Computed values

monoclinic WO3 [P21/c]
functional: r2SCAN+rVV10
cohesive energy: 6.57 eV per atom
experimental value: cohesive energy 2439.8 kJ/mol (atomisation enthalpy at 298 K)

ZrCuCsS3 [Cmcm, #63]
functional: HSEsol
theoretical least direct gap: 1.47 eV
experimental value: band gap 1.42 eV (diffuse reflectance)